Phosphorus on the sulfur site (site 1 of 2) in TaS₂ (R3̄m, rhombohedral) (substituted fraction x = 1/16) was studied in PBE+D3(BJ), where its lattice parameter a equals 3.337 Å, its lattice parameter c equals 35.11 Å, its mean distance between the dopant and its 3 nearest neighbours equals 2.463 Å and its per-atom volume change ΔV/V0 equals -0.168 %. NiAs-type PdSb was studied in PBEsol, where its lattice parameter a equals 4.086 Å and its lattice parameter c equals 5.571 Å. Experiment gives it a = 4.079, c = 5.587 Å (sudburyite). Within PBEsol, tin on the ruthenium site in LaSc₂RuO₆ (R3, rhombohedral) (substituted fraction x = 1/4) is found to have a lattice parameter a of 5.468 Å, a lattice parameter c of 14.47 Å, a mean distance between the dopant and its 6 nearest neighbours of 2.097 Å and a per-atom volume change ΔV/V0 of 1.048 %. Within r2SCAN, NbRu2Al (Fm-3m) is found to have a lattice parameter a of 6.156 Å. Experimentally, NbRu2Al (Fm-3m) has a = 6.135 Å (diffraction). ordered Sn₀.₂₅Si₀.₇₅C (P4̄3m, cubic) was studied in PBEsol, where its lattice parameter a equals 4.527 Å. Within r2SCAN, ordered In₀.₅Ga₀.₅Sb (P1, triclinic) is found to have a lattice parameter a of 6.330 Å, a unit-cell parameter b of 7.751 Å and a lattice parameter c of 8.990 Å. CoPt₃Si₄ (Pm, monoclinic) was studied in PBE, where its lattice parameter a equals 5.447 Å, its unit-cell parameter b equals 3.547 Å and its lattice parameter c equals 5.964 Å. V substituting for Cr in HfZrCrN3 (P3m1) (1 in 6) was studied in PBE, where its lattice parameter a equals 3.183 Å, its lattice parameter c equals 7.456 Å, its mean distance between the dopant and its 6 nearest neighbours equals 2.163 Å and its per-atom volume change ΔV/V0 equals 0.396 %. Within PBE, La₂NP (R3̄m, rhombohedral) is found to have a lattice parameter a of 3.981 Å and a lattice parameter c of 19.92 Å. Sulfur on the nitrogen site (next to 6 Sc) in YSc₄N₅ (C2/m, monoclinic) (substituted fraction x = 1/15) was studied in PBE, where its lattice parameter a equals 10.89 Å, its unit-cell parameter b equals 3.280 Å, its lattice parameter c equals 8.047 Å, its mean distance between the dopant and its 6 nearest neighbours equals 2.466 Å and its per-atom volume change ΔV/V0 equals 3.027 %. Within PBE+D3(BJ), substitutional bromine in Se (P3₁21, trigonal) (3.7% Br-doped) is found to have a lattice parameter a of 4.027 Å, a lattice parameter c of 5.205 Å, a mean distance between the dopant and its 2 nearest neighbours of 2.706 Å and a per-atom volume change ΔV/V0 of 0.726 %. Li2MnO2F (Cc) was studied in PBEsol, where its lattice parameter a equals 5.061 Å, its unit-cell parameter b equals 8.743 Å, its lattice parameter c equals 5.053 Å, its theoretical density equals 3.799 g/cm3, its average nearest-neighbour interatomic distance equals 1.936 Å and its conventional unit cell angle β equals 110.5 deg. Within PBE, nitrogen on the oxygen site (site 3 of 8) in LiCuPO₄ (P1̄, triclinic) (substituted fraction x = 1/16) is found to have a lattice parameter a of 5.788 Å, a unit-cell parameter b of 6.077 Å, a lattice parameter c of 9.384 Å, a mean separation between the doped site and its nearest neighbour (NN) of 1.669 Å and a per-atom volume change ΔV/V0 of 0.481 %. CdI2-type HfS₂ was studied in PBE+D3(BJ), where its lattice parameter a equals 3.607 Å and its lattice parameter c equals 5.760 Å. Experimentally, HfS2 (P-3m1) has a = 3.63, c = 5.86 Å (hexagonal). Sr₂ScVO₆ (I4/m, tetragonal) was studied in PBEsol, where its lattice parameter a equals 5.525 Å, its lattice parameter c equals 7.908 Å, its theoretical density equals 5.051 g/cm3, its average nearest-neighbour interatomic distance equals 2.040 Å and its minimum atomic pair distance r_min equals 1.874 Å. Within PBE, silicon on the aluminum site in ordered CuGa₀.₅Al₀.₅S₂ (I4̄, tetragonal) (substituted fraction x = 1/4) is found to have a lattice parameter a of 5.362 Å, a lattice parameter c of 10.63 Å, a mean distance between the dopant and its 4 nearest neighbours of 2.306 Å and a per-atom volume change ΔV/V0 of 0.608 %.